First-principles data

[r2SCAN meta-GGA] Cu2ZnCdV2O8 (space group C2/m): lowest Γ-point phonon frequency excluding acoustic modes (imaginary reported as negative) = 41.18 1/cm, mean high-frequency relative permittivity = 6.115, long-wavelength refractive index n_∞ averaged over polarisation directions = 2.473
[HSE06 hybrid DFT] K2NaAgF6 (space group Fm-3m), at the lattice parameters of K2NaCuF6 (remark: doubtful: a missing or small moment may come from starting with too little spin, or none): lowest Γ-point phonon frequency excluding acoustic modes (imaginary reported as negative) = -2228 1/cm
[optB88-vdW] AgTl4AlSe8 (space group P-42m): lowest Γ-point phonon frequency excluding acoustic modes (imaginary reported as negative) = 18.23 1/cm
[r2SCAN meta-GGA] MgZnAl (space group F-43m): lowest Γ-point phonon frequency excluding acoustic modes (imaginary reported as negative) = 222.6 1/cm, dimensionless electron–phonon coupling λ_el-ph = 0.313, electron mean free path at 300 K = 18.48 nm
[r2SCAN meta-GGA] Al4N3P (space group Pm), biaxially strained by +3% in the (001) plane: lowest Γ-point phonon frequency excluding acoustic modes (imaginary reported as negative) = 177.5 1/cm
[PET-MAD-S 1.6 (machine-learned potential)] Ti4MoWC4 (space group Pm), biaxially strained by +0.75% in the (001) plane: lowest Γ-point phonon frequency excluding acoustic modes (imaginary reported as negative) = 98.43 1/cm
[r2SCAN meta-GGA] BaMg2O3 (space group Immm), biaxially strained by +0.8% in the (100) plane: lowest Γ-point phonon frequency excluding acoustic modes (imaginary reported as negative) = 110.5 1/cm, mean phonon thermal conductivity κ_ph at a temperature of 300 K = 9.703 W m-1 K-1, direction-averaged lattice contribution to the thermal conductivity at 300 K with every element isotopically pure = 9.898 W m-1 K-1
[rVV10] PtPbSeTe (space group Pmn21): lowest Γ-point phonon frequency excluding acoustic modes (imaginary reported as negative) = 29.38 1/cm
[DFT (PBEsol)] Rh2FeSb (space group I4/mmm): lowest Γ-point phonon frequency excluding acoustic modes (imaginary reported as negative) = 116.4 1/cm
[optB88-vdW] CdLa3O (space group Pm-3m), +1% uniaxial strain along [110]: lowest Γ-point phonon frequency excluding acoustic modes (imaginary reported as negative) = 73.43 1/cm
[HSE06 hybrid DFT] Cr2O (space group P-3m1), at the lattice parameters of V2O: lowest Γ-point phonon frequency excluding acoustic modes (imaginary reported as negative) = -204.4 1/cm
[r2SCAN meta-GGA] In5P4Sb (space group I-4), on the lattice of In5As4Sb: lowest Γ-point phonon frequency excluding acoustic modes (imaginary reported as negative) = 65.28 1/cm
[r2SCAN meta-GGA] alpha-stannous sulfide, biaxially strained by -2.4% in the (010) plane: lowest Γ-point phonon frequency excluding acoustic modes (imaginary reported as negative) = 43.92 1/cm, mean phonon thermal conductivity κ_ph at a temperature of 300 K = 2.583 W m-1 K-1, direction-averaged lattice contribution to the thermal conductivity at 300 K with every element isotopically pure = 2.644 W m-1 K-1 [observed: unstrained SnS (Pnma): thermal conductivity = 2.42 W/(m K) (single crystal, 300 K, light flash and DSC)]
[r²SCAN+rVV10] NbPt3S8 (space group P-3m1), at the lattice parameters of NbSn3S8: lowest Γ-point phonon frequency excluding acoustic modes (imaginary reported as negative) = -81.02 1/cm
[PET-OMAD-S (machine-learned potential)] Hf6PtAl2 (space group P-62m): lowest Γ-point phonon frequency excluding acoustic modes (imaginary reported as negative) = 78.93 1/cm
[HSE06 hybrid DFT] NbP (space group Pnma), on the lattice of WP: lowest Γ-point phonon frequency excluding acoustic modes (imaginary reported as negative) = 147.9 1/cm